We ran PBEsol on K2PdC2 [P-3m1, trigonal] and found that its volume is 23.2 Å³ per atom.
We ran SCAN on Ta2Nb4CN2 [C2, monoclinic] (-1% uniaxial strain along [001]) and found that its density of states within about 0.2 eV of the Fermi level is 0.305 states/eV per atom.
We ran PBE on Al5B2P7 [Imm2, orthorhombic] (+3% biaxial strain in the (001) plane) and found that its calculated smallest direct gap is 0.868 eV.
We ran AM05 on VCoSi [F-43m, cubic] (+2% uniaxial strain along [001]) and found that its lowest optical phonon at the zone centre (negative if imaginary) is 299.9 cm⁻¹.
We ran PBEsol on Se [Pmma, orthorhombic] (+0.75% biaxial strain in the (010) plane) and found that its volume is 22.3 Å³ per atom. As measured, unstrained Se (P21/c) has a volume of 29.81 Å³/atom (299 K, diffraction).
When ordered Cd0.8Zn0.2Te [Imm2, orthorhombic] (-1.5% biaxial strain in the (001) plane) is calculated with Stillinger-Weber (force field), the energy relative to the unstrained cell is 3.074 meV/atom and the mean in-plane stress, positive in tension is -1.012 GPa.
When LaAgOS [P3m1] (-0.8% biaxial strain in the (0001) plane) is calculated with PBE (remark: doubtful: the gap is so narrow that the bands may be crossed or inverted), the calculated smallest direct gap is 0.114 eV.
When β-brass (CuZn) (-2.4% biaxial strain in the (110) plane) is calculated with vdW-DF-cx, the calculated band gap is 0.00 eV. Measurements on unstrained CuZn (Pm-3m) find a band gap of 0 eV (metallic, no gap).
When GaAlO3 [Cm, monoclinic] (+2.25% biaxial strain in the (001) plane) is calculated with PBE+D2, the calculated smallest direct gap is 3.031 eV. As measured, GaAlO3 (alloy, R-3c) has a band gap of 6.45 eV (film, XPS energy-loss onset).
We ran LDA on ZrZn3 [Pm-3m] and found that its lowest optical phonon at the zone centre (negative if imaginary) is 109.7 cm⁻¹.
We ran Stillinger-Weber (force field) on HgZn4S4Se [R3m, rhombohedral] and found that its shear modulus (Hill average) is 28.45 GPa, its Young's modulus (Hill average) is 76.55 GPa, its elastic constant C11 is 120.7 GPa, its elastic constant C12 is 62.16 GPa, its elastic constant C13 is 61.03 GPa and its elastic constant C33 is 132.7 GPa.
We ran LDA on CuGeSb2S5 [P3m1] and found that its volume is 19.4 Å³ per atom.
When PbCaCd2O4 [P4/mmm, tetragonal] is calculated with SevenNet-0 (machine-learned potential), the volume is 15.7 Å³ per atom.
We ran PBE+D3(BJ) on 1T-VTe2 [P-3m1] (remark: without LO-TO splitting) and found that its highest zone-center phonon frequency is 291 cm⁻¹.
We ran PBEsol on LiCoOSe [R3m, rhombohedral] (at 4.5 GPa) and found that its change in volume is -7.117 %.
When CaCo2Se4 [Fd-3m, cubic] is calculated with r²SCAN (remark: doubtful), the hole mass (harmonic mean over directions) is 3.882 m_e.